Simulation summary

| formula | space group | case | functional | remark | result | experiment |
|---|---|---|---|---|---|---|
| Ba1 N1 Sn1 Sr2 | P4/mmm | - | HSE06 | - | C33 53.26 GPa; C44 28.77 GPa; Hill-averaged Poisson ratio 0.236; speed of sound (longitudinal, polycrystalline) 3.857 km s⁻¹; transverse sound velocity vt of the polycrystalline aggregate 2.268 km s⁻¹; elastic-constant Debye temperature TD 239.6 K | - |
| O1 Zr2 | P3̄m1 | - | LDA | without LO-TO splitting | maximum zone-center phonon frequency (no LO-TO splitting) 421 1/cm | - |
| Hg1 P4 Si2 Zn1 | I4̄ | - | PBEsol | - | elastic-constant Debye temperature TD 394.4 K | - |
| Al7P2Sb5 | R3m | - | PBEsol | without LO-TO splitting | maximum zone-center phonon frequency (no LO-TO splitting) 426 1/cm | - |
| B2 Co2 Mn1 Ni1 | Fmm2 | - | HSE06 | - | calculated energy band gap 0.00 eV | - |
| Al2 Mg1 O6 Zn2 | R3m | - | optB88-vdW | - | average volume per atom 10.9 Å³ per atom | - |
| 3C-SiC | F-43m | - | EDIP (force field) | without LO-TO splitting | maximum zone-center phonon frequency (no LO-TO splitting) 1094 1/cm | highest zone-centre phonon 797.5 cm⁻¹ (3C (zinc blende), 292 K, FTIR reflectance) |
| I4 Se1 Tl2 | I4/mmm | - | optB88-vdW | - | bulk elastic modulus 14 GPa | - |
| H6O2ICl | R3m | -2% biaxial strain in the (0001) plane | r²SCAN+rVV10 | - | average volume per atom 13.2 Å³ per atom | - |
| layered perovskite Sr₂Nb₂O₇ | Cmc2₁ | - | PBEsol | - | length of lattice vector a 3.950 Å; lattice constant b 26.83 Å; unit cell dimension c 5.687 Å; density 5.213 g/cm3; mean nearest-neighbor separation 2.010 Å | a = 3.933, b = 26.726, c = 5.683 Å (on the paper's own axes), density 5.206 g/cm³ (from XRD lattice parameters) |
| Ge1 Si1 | P4̄m2 | - | optPBE-vdW | - | average volume per atom 22.1 Å³ per atom | - |
| K2InBiI6 | R-3 | - | HSE06 | - | calculated energy band gap 1.63 eV | - |
| C1 N1 Rb1 | Pmmn | on the lattice of KCN | HSE06 | - | calculated energy band gap 6.58 eV | - |
| Cs2TlCl3 | Immm | +0.75% biaxial strain in the (001) plane | SCAN0 | - | calculated Eg^dir 6.078 eV | - |
| Se8 Sn3 Zr1 | P2/m | on the lattice of VSn3Se8 | LDA | - | electronic density of states near the Fermi level (within about 0.4 eV) 0.279 states/eV per atom | - |
| Al1 Ga3 Sb4 | Pm | - | PBEsol | doubtful: the gap is so narrow that the bands may be crossed or inverted | calculated Eg^dir 0.100 eV | - |
| Mn1 O3 Si1 | R3̄ | +0.8% biaxial strain in the (0001) plane | OFR2 | - | calculated energy band gap 2.70 eV | - |
| C1 Ir1 Rh2 Y1 | P4/mmm | - | r2SCAN | - | formation energy per atom -0.51 eV per atom | - |
| Pb3 S4 Sn1 | Amm2 | - | r2SCAN | - | wavenumber of the lowest-lying optical phonon at the Brillouin zone centre (negative if imaginary) -63.64 1/cm; average electronic part of the relative permittivity 12.28; static refractive index n(0) averaged over directions 3.505 | - |
| Pb6 S1 Te5 | P3̄m1 | - | PBEsol | - | C13 36.51 GPa; C33 66.27 GPa; C44 45.84 GPa; Hill-averaged Poisson ratio 0.255; speed of sound (longitudinal, polycrystalline) 3.177 km s⁻¹; transverse sound velocity vt of the polycrystalline aggregate 1.823 km s⁻¹ | - |
| Al3 Cu2 Y1 | P6/mmm | - | r2SCAN | - | bulk resistivity at room temperature 14.4 μΩ cm | - |
| Cu1 Nb1 | Pmmn | - | HSE06 | doubtful: it includes the strain energy of another functional's geometry | formation energy per atom 0.13 eV per atom | - |
| corundum-type V2O3 | R-3c | - | PBEsol | doubtful | formation energy per atom -2.37 eV per atom | formation enthalpy -1218.8 kJ/mol (hexagonal, 298 K) |
| Br1 H3 S1 | R3m | -1.5% uniaxial strain along [1-100] | r²SCAN+D3(BJ) | doubtful: it relaxed to a cell whose proportions differ from the given one's by over 8%; without LO-TO splitting | maximum zone-center phonon frequency (no LO-TO splitting) 2161 1/cm | - |
| Ga1 Ir1 Mn1 | I4mm | - | PBEsol | not the ground state | magnetization M 0.43 Bohr magnetons per atom | - |
| Ge2 Ir1 Pt1 Ti2 | P4̄m2 | - | PET-OMAD-S (machine-learned potential) | - | transverse sound velocity vt of the polycrystalline aggregate 1.923 km s⁻¹; elastic-constant Debye temperature TD 250.6 K | - |
| Ga1 P1 Se4 | P4̄2c | at 1 GPa | HSEsol+SOC | - | calculated energy band gap 2.22 eV | - |
| Al1 B4 P5 | R3m | - | PBEsol | - | average volume per atom 13.0 Å³ per atom | - |
| Ge1 Se3 Sn2 | P3m1 | - | SOGGA11 | doubtful | average volume per atom 24.0 Å³ per atom | - |
| Ag3 As2 O8 Sc1 | C2/m | - | LAK | doubtful: it includes the strain energy of another functional's geometry | formation energy per atom -1.63 eV per atom | - |
| RuGa2 | Fddd | -1% biaxial strain in the (100) plane | r2SCAN | - | length of lattice vector a 4.758 Å; lattice constant b 8.105 Å; unit cell dimension c 8.594 Å; density 9.640 g/cm3; mean nearest-neighbor separation 2.540 Å; shortest center-to-vertex distance in the Ru coordination polyhedron 2.540 Å | RuGa2 (orthorhombic TiSi2 type, Fddd): a = 8.19, c = 8.712 Å (ceramic, powder XRD, on the paper's own axes) |
| Ag2 Se3 Si1 | P2₁/c | - | PBEsol | - | formation energy per atom -0.23 eV per atom | - |